Calculated properties

1. YCuPdIn (F4̄3m, No. 216): WC (remark: doubtful: it includes the strain energy of another functional's geometry) formation energy from the elements -0.6 eV atom⁻¹
2. SrAgZn2Ga (Imm2): r²SCAN+SOC formation energy from the elements -0.3 eV atom⁻¹
3. BaMg₃O₄ (Pm3̄m, No. 221): r2SCAN formation energy from the elements -2.3 eV atom⁻¹
4. Nb₂W₃Ta₄ (P3̄m1, No. 164): PBEsol formation energy from the elements -0.1 eV atom⁻¹
5. Cu₆ZnGa (P6̄m2, No. 187): r2SCAN formation energy from the elements -0.1 eV atom⁻¹
6. Co2GaAl (P4/mmm): r2SCAN formation energy from the elements -0.4 eV atom⁻¹
7. TiAuZnAl (F4̄3m, No. 216): SevenNet-l3i5 (machine-learned potential) formation energy from the elements -0.3 eV atom⁻¹
8. Ti3Zn2Cd (Cmmm): r2SCAN formation energy from the elements -0.2 eV atom⁻¹
9. Cd₃HgSeS₂Te (Cm, No. 8): LDA formation energy from the elements -0.5 eV atom⁻¹
10. MoRu (P2₁/m, No. 11): r2SCAN formation energy from the elements 0.2 eV atom⁻¹
11. MgMn₄Sn (F4̄3m, No. 216): RPA@r²SCAN formation energy from the elements 0.1 eV atom⁻¹
12. PtCu₃ (Cmmm, No. 65): OFR2 formation energy from the elements -0.1 eV atom⁻¹ [experiment: PtCu3 (Pm-3m): formation enthalpy -43.2 kJ/mol, or -0.112 eV per atom]
13. VPdS2 (R-3m): SOGGA formation energy from the elements -0.8 eV atom⁻¹
14. BeHgMg₂S₄ (R3m, No. 160): SevenNet-l3i5 (machine-learned potential) formation energy from the elements -0.9 eV atom⁻¹
15. Zr₄RuAlC₂ (P6̄m2, No. 187): LDA formation energy from the elements -0.6 eV atom⁻¹
16. Zr₃MoRh₂ (P4/mmm, No. 123): PET-OMat-S (machine-learned potential) formation energy from the elements -0.6 eV atom⁻¹
17. AgHg2InSe4 (Cm): PBEsol+D3(BJ) (remark: doubtful: it includes the strain energy of another functional's geometry) formation energy from the elements -0.2 eV atom⁻¹
18. Hg₅S₄Se (Cm, No. 8): WC (remark: doubtful: it includes the strain energy of another functional's geometry) formation energy from the elements -0.3 eV atom⁻¹
19. PNO2Cl6 (C2/m): rVV10 formation energy from the elements -0.4 eV atom⁻¹
20. MgGeAs2 (Pna21): rev-vdW-DF2 (remark: doubtful: it includes the strain energy of another functional's geometry) formation energy from the elements -0.2 eV atom⁻¹
21. Ba₂MgIn₃ (Cm, No. 8): MS-PBEl (remark: doubtful: it includes the strain energy of another functional's geometry) formation energy from the elements -0.5 eV atom⁻¹
22. PoAlGaS₄ (I4̄, No. 82): TM formation energy from the elements -0.7 eV atom⁻¹
23. Hf₂TiN₃ (I4/mmm, No. 139): vdW-DF-cx formation energy from the elements -2.2 eV atom⁻¹
24. Pt₂SeS (Fmmm, No. 69): r2SCAN formation energy from the elements -0.4 eV atom⁻¹
25. NbH (Cccm): WC (remark: doubtful: it includes the strain energy of another functional's geometry) formation energy from the elements -0.3 eV atom⁻¹
26. SrZnSi₂N₄ (I4̄, No. 82): PET-OMAD-S+D3(BJ) (machine-learned potential) formation energy from the elements -1.1 eV atom⁻¹
27. FrBiCl₆ (R3̄, No. 148): SOGGA formation energy from the elements -1.0 eV atom⁻¹
28. PdSnSe₂ (R3̄m, No. 166): PET-OMAD-S (machine-learned potential) formation energy from the elements -0.3 eV atom⁻¹
29. Ni₉Fe₂Sn (Immm, No. 71): PBEsol formation energy from the elements -0.1 eV atom⁻¹
30. CdZn₅S₄Se₂ (P3m1, No. 156): HSE06 (remark: doubtful: it includes the strain energy of another functional's geometry) formation energy from the elements -0.9 eV atom⁻¹
31. GaAl₃ (C2/m, No. 12): vdW-DF formation energy from the elements 0.0 eV atom⁻¹
32. TiTaNbRu₃ (P4mm, No. 99): OFR2 (remark: doubtful: it includes the strain energy of another functional's geometry) formation energy from the elements -0.4 eV atom⁻¹